Calculated properties

vdW-DF2 predicts that Cu₂Ag in #12 has a density of states within about 0.2 eV of the Fermi level of 0.279 states/eV per atom.
DFT-r2SCAN gives Sr₂SnO₄ in #14 a volume of 16.5 Å³ per atom.
r2SCAN+rVV10 predicts that HfCo₆Ge₆ in #191 (+1.6% biaxial strain in the (10-10) plane, other dimensions held) has a density of states within about 0.4 eV of the Fermi level of 0.609 states/eV per atom.
DFT-r2SCAN gives Ru₉Ni in #187 a formation energy of 0.04 eV per atom.
GFN1-xTB (tight binding) predicts that InAl₄P₄As in #82 (on the lattice of GaAl4P4As) has a shear modulus (Hill average) of 31.85 GPa, a Young's modulus (Hill average) of 83.75 GPa, an elastic constant C11 of 109.8 GPa, an elastic constant C12 of 53.67 GPa, an elastic constant C13 of 61.44 GPa and an elastic constant C33 of 104.8 GPa.
mBEEF predicts that CsNa2SbSe4 in I-42m (-0.8% uniaxial strain along [100]) has a volume of 34.7 Å³ per atom.
rVV10 gives PuPd in Pnma a density of states within about 0.2 eV of the Fermi level of 3.287 states/eV per atom, a spin polarisation near the Fermi level of 85.65 % and a largest spin moment on one atom of 5.029 μB.
HISS predicts that CaRuPb₂O₆ in #148 (R-3 order with 50% unlike pairs) (remark: doubtful: it includes the strain energy of another functional's geometry) has an energy relative to the R-3 order with 57% unlike pairs of 18.56 meV/atom.
DFT-PBEsol gives NaSb₃O₄Br₂ in #38 a computed smallest direct gap of 2.495 eV.
rev-vdW-DF2 gives Sn₂PtSe₆ in #12 (-2% biaxial strain in the (001) plane) a volume of 23.8 Å³ per atom.
optPBE-vdW predicts that CrPt₁₂Sn₃ in #123 has a density of states within about 0.4 eV of the Fermi level of 0.656 states/eV per atom, a spin polarisation near the Fermi level of 40.21 % and a largest spin moment on one atom of 2.766 μB.
MACE-MPA-0 (machine-learned potential) predicts that Ir₃GaGe₂ in #191 has a formation energy of -0.20 eV per atom.
HSE12 gives LaVO₃ in #74 a volume of 12.0 Å³ per atom. When LaVO3 (Pnma) is measured, the volume is 12.08 Å³/atom (diffraction).
DFT-HSE06 gives RuFeCoGa in P4/nmm a density of states within about 0.4 eV of the Fermi level of 0.400 states/eV per atom, a spin polarisation near the Fermi level of -23.61 % and a largest spin moment on one atom of 3.298 μB.
DFT-PBEsol predicts that In2CoNiSn2 in R3m (-0.8% biaxial strain in the (11-20) plane) has a volume of 18.9 Å³ per atom.
vdW-DF-C09 predicts that BaCdBiBr in #129 has a bulk modulus of 36 GPa.
rVV10 predicts that C₄H₈N₁₀S₈ in #2 has a volume of 13.6 Å³ per atom.
optB86b-vdW predicts that La₂FeIr₄Sn₃ in #115 (on the lattice of La2FeIr4Ge3) has a net magnetic moment of 0.22 μB per atom.
MACE-MPA-0 (machine-learned potential) predicts that Fe2CoPt2Ni3 in Pmmm (-0.75% uniaxial strain along [100]) has a volume of 12.6 Å³ per atom.
PET-OMat-S (machine-learned potential) gives Mg₂Cd₂S₃Se in #160 a volume of 25.5 Å³ per atom.
MACE-MPA-0+D3(BJ) (machine-learned potential) gives Al2Ge2O7 in C2/m (at 9 GPa) a volume of 10.3 Å³ per atom. Measurements on Al2Ge2O7 (C2/c) at ambient pressure find a volume of 11.39 Å³/atom (diffraction).
MS1 predicts that Zn4NiCuGa2 in P4/mmm (remark: doubtful: it includes the strain energy of another functional's geometry) has a formation energy of -0.03 eV per atom.
DFT-HSE06 gives Ti₂Ag₂ZnF₁₄ in #12 (on the lattice of Zr2Ag2ZnF14) a computed band gap of 0.79 eV.
DFT (LDA) predicts that Fe₆Ga₂N in #123 has a net magnetic moment of 0.99 μB per atom.